- YTlBr4 (010) surface [Cmmm], d_slab = 20.9 Å: GGA-PBEsol calculated Eg^dir 2.839 eV
- hcp technetium (10-10) surface [P63/mmc], d_slab = 4.7 Å: GGA-PBEsol work function 4.61 eV; vs experimental value: Tc (P63/mmc): work function 4.58 eV (polycrystal)
- ZrMoN2 [P-6m2]: GGA-PBEsol Debye temperature (elastic) 697.8 K
- SnC3Si12 [P3m1]: MACE-MPA-0 (machine-learned potential) volume 17.1 Å³/atom
- AuCd3 (111) surface [Pm-3m], d_slab = 7.4 Å: SevenNet-0 (machine-learned potential) surface energy 0.40 J/m2
- Sb2Te3 (diantimony tritelluride) [R-3m], two-dimensional crystal, 2L: HSE06 calculated energy band gap 0.63 eV; vs experimental value: bulk Sb2Te3 (layered quintuple-layer structure, R-3m): band gap 0.2 eV (scanning tunneling spectroscopy)
- CsKAgSbCl6 [F-43m]: GGA-PBEsol directionally averaged hole effective mass (harmonic mean) 0.358 m_0, ω_max(Γ) of the simulation cell 274.3 cm^-1
- ZrO2 (zirconium(IV) oxide) [P42/nmc], neutral O self-interstitial (O_i), 48-atom host supercell, O-rich regime: GGA-PBE (remark: doubtful: it includes the strain energy of another functional's geometry) defect formation enthalpy ΔHf 2.27 eV